First-principles data

Within DFT-PBE, monoclinic GaB5As6 (Cm) is found to have a volume of 15.4 Å³/atom.

Within GFN1-xTB (tight binding), cubic In4AsN3 (P-43m) is found to have a volume of 19.4 Å³/atom.

orthorhombic Ga2AlInAs3Sb (Pmm2) was studied in DFT-PBEsol, where its volume equals 25.4 Å³/atom.

CdMgSSe (P3m1) was studied in MACE-MPA-0 (machine-learned potential), where its volume equals 26.7 Å³/atom.

rhombohedral titanium tantalum niobium carbide (TiTa2NbC4) (R3m) was studied in PET-OMAD-S (machine-learned potential), where its volume equals 10.7 Å³/atom.

rhombohedral nickel titanium tin oxide (Ni2TiSnO6) (R3) was studied in MACE-MPA-0 (machine-learned potential), where its volume equals 11.0 Å³/atom.

In2Ga3Sc3N8 (Pm) was studied in DFT-PBEsol, where its volume equals 13.4 Å³/atom.

Within DFT (LDA), tetragonal scandium aluminum nitride (ScAlN2) (P4/mmm) is found to have a volume of 9.7 Å³/atom.

Mg2Sc2InGaC4 (I-42m) was studied in DFT-PBE, where its volume equals 15.7 Å³/atom.

Within DFT-PBEsol, Suzuki-type Na6MnCl8 is found to have a volume of 23.1 Å³/atom. Experiment gives it a volume of 23.59 Å³/atom (diffraction).

Within DFT-PBEsol, monoclinic SnGeSi (C2/m) is found to have a volume of 25.3 Å³/atom.

Within PET-OMat-S (machine-learned potential), trigonal TaSi2C3 (P3m1) is found to have a volume of 11.7 Å³/atom.